According to DFT-LDA, B2 AlCo (Pm3̄m) (-1% axial strain in the [001] direction) has a density of electronic states g(E) within roughly 0.2 eV on either side of the Fermi level of 0.414 states/eV per atom.

When SrO (Fm-3m) at ambient pressure is measured, the volume is 17.19 Å³/atom (298 K, diffraction). According to GGA-PBE, B1 SrO (12 GPa) has a mean atomic volume of 16 Å³ per atom.

According to r2SCAN+D3(BJ), Al₅PtTa₂ (P4/mmm) has a formation enthalpy of -0.3 eV per atom.

At the GGA-PBEsol level, WSiC2 (P-4m2) shows a mean atomic volume of 12 Å³ per atom.

According to r²SCAN, InNa (Fd3̄m) (-1.2% equibiaxial strain in (001)) has a density of electronic states g(E) within roughly 0.2 eV on either side of the Fermi level of 0.153 states/eV per atom, a Fermi-surface average of vF of 7.047 10⁵ m/s, an E(ε) − E(0) of 0.924 meV/atom and an average in-plane stress (tensile positive) of -0.510 GPa.

According to GGA-PBEsol, L1₁-ordered CuPt (+4.5% strain along the [0001] axis, no transverse cell relaxation) has an electron-phonon resistivity at 300 K of 4 μΩ-cm.

According to DFT-LDA, Hf3TiN4 (Pm-3m) has a density of electronic states g(E) within roughly 0.2 eV on either side of the Fermi level of 0.367 states/eV per atom.

According to GGA-PBEsol, W₂GeSi₃ (P4mm) has a formation enthalpy of -0.3 eV per atom.

According to GW (G0W0 from PBE), TiSiC₂ (P4̄m2) (remark: doubtful: the step to a band edge, which was taken from another method's bands, may not hold here) has a calculated minimum direct band gap of 1.102 eV.

Experimentally, C (phase not stated) has a density of 3.5 g/cm³ (293 K, higher of two allotrope values). At the rev-vdW-DF2 level, C (R-3m) shows a ρ of 2.223 g/cc, a mean NN distance of 1.425 Å, a lattice parameter along the a axis of 2.468 Å, a unit-cell parameter c of 20.41 Å and a min. NN distance for C of 1.425 Å.

At the PET-MAD-S 1.6 (machine-learned potential) level, CsCl-type PdCa shows a bulk modulus B of 63 GPa.

Experimentally, Mg (P63/mmc) has a volume of 23.79 Å³/atom (diffraction). According to GGA-PBEsol, hcp Mg (P6₃/mmc) has a mean atomic volume of 23 Å³ per atom.

According to r²SCAN, W₂Ge₃ (I4/mmm) has a formation enthalpy of 0.3 eV per atom.

Experiment gives PdK2Br4 (P4/mmm) a formation enthalpy of -938.1 kJ/mol (298 K). According to PET-MAD-S 1.6 (machine-learned potential), PdK₂Br₄ (P4/mmm) has a formation enthalpy of -1.5 eV per atom.

According to GGA-PBEsol, GaBP2 (P-4m2) has an elastic stiffness c33 of 227.7 GPa, an elastic stiffness c44 of 99.95 GPa, a Poisson's ratio (Voigt–Reuss–Hill average) of 0.212, a theoretical Vickers hardness (Hv, empirical model) of 12.63 GPa, a polycrystalline longitudinal elastic wave velocity vl of 7.735 km s⁻¹ and a speed of sound (shear waves, polycrystal) of 4.678 km s⁻¹.

At the GGA-PBEsol level, LaOCl (P4/nmm) (4.5 GPa) (remark: without LO-TO splitting) shows a maximum zone-center phonon frequency (no LO-TO splitting) of 477 cm-1.

According to GGA-PBE, CsCl-type RhIn (Pm-3m) has a formation enthalpy of -0.4 eV per atom.

At the GGA-PBEsol level, Cd₂STe (P4̄m2) shows a mean atomic volume of 29 Å³ per atom.

In experiments on unstrained Al (Fm-3m), the band gap is 0 eV (a metal, no gap). According to GGA-PBEsol, Al (Fm-3m) (+1.5% biaxial strain in the (001) plane, other dimensions held) has a calculated energy gap of 0.0 eV.

At the WC level, AlAg (P6₃/mmc) shows a density of electronic states g(E) within roughly 0.2 eV on either side of the Fermi level of 0.334 states/eV per atom and a Fermi-surface average of vF of 8.254 10⁵ m/s.

At the GGA-PBEsol level, wurtzite SiGe (-1.6% equibiaxial strain in (0001)) shows a speed of sound (shear waves, polycrystal) of 3.795 km s⁻¹ and an elastic-constant Debye temperature TD of 456.8 K.

At the PBEsol on HSE06 bands + SOC level, AlBNAs (R3m) (-2% equibiaxial strain in (0001)) (remark: doubtful) shows a hole mobility at 300 K averaged over x, y and z of 292.8 cm²/(V s), a mean μp within the strained plane at T = 300 K of 425.5 cm²/(V s) and an out-of-plane hole mobility at 300 K (normal to the strain plane) of 27.45 cm²/(V s).

According to GGA-PBEsol, AlInCdO₄ (R3m) has a calculated energy gap of 1.0 eV.

In experiments on Ni3Zr (P63/mmc), a = 5.327, c = 4.321 Å (Ni3Sn type, powder, X-ray diffraction) and the density is 8.3 g/cm³. At the GGA-PBEsol level, D019 Ni₃Zr shows a lattice parameter along the a axis of 5.237 Å, a unit-cell parameter c of 4.251 Å, a ρ of 8.791 g/cc and a mean NN distance of 2.493 Å.

According to GLLB-SC, Zn₂MgO₃ (I4̄m2) (+4.5% axial strain in the [001] direction) has an electron band mass of 0.32 mₑ.

At the GGA-PBEsol level, Ru₂W (I4/mmm) shows a mean atomic volume of 14 Å³ per atom.

At the GGA-PBEsol level, pyrite-type OsS₂ (Pa3̄) (remark: without LO-TO splitting) shows a maximum zone-center phonon frequency (no LO-TO splitting) of 467 cm-1.

At the DFT-LDA level, O3-NaCoO2 (R-3m) shows an electron band mass of 1.04 mₑ.

According to r²SCAN, Al₂CuAg (P3m1) has a lattice parameter along the a axis of 2.850 Å, a unit-cell parameter c of 8.574 Å, a ρ of 6.204 g/cc and a mean NN distance of 2.640 Å.

According to r²SCAN, NiAs-type CuSn (P6₃/mmc) has a density of electronic states g(E) within roughly 0.2 eV on either side of the Fermi level of 0.317 states/eV per atom, a Fermi-surface average of vF of 11.88 10⁵ m/s, an intraband plasma frequency ωp (isotropic average) of 8.280 eV, an intraband plasma energy for polarisation parallel to the basal plane of 8.579 eV, an intraband plasma frequency ωp (E ∥ c) of 7.647 eV and a direction-averaged resistivity scaling figure of merit (ρ0λ) of 9.179 10⁻¹⁶ Ω m².

According to GGA-PBEsol, V₂ZrC₃ (I4/mmm) has a formation enthalpy of -0.5 eV per atom.

In the lab, InLi (Fd-3m) shows a volume of 19.53 Å³/atom (diffraction). At the GGA-PBE level, InLi (Pm3̄m) shows a mean atomic volume of 20 Å³ per atom.